- cubic iron monoaluminide [Pm-3m, #221], +4.5% shear strain between [001] and [110]: MN15-L density of states within about 0.2 eV of the Fermi level 1.095 states/eV per atom, mean Fermi velocity 3.308 10⁵ m/s, spin polarisation near the Fermi level -77.27 %, largest spin moment on one atom 2.415 μB; vs experimental value: unstrained FeAl (Pm-3m): ordered moment = 0 μB (for Fe)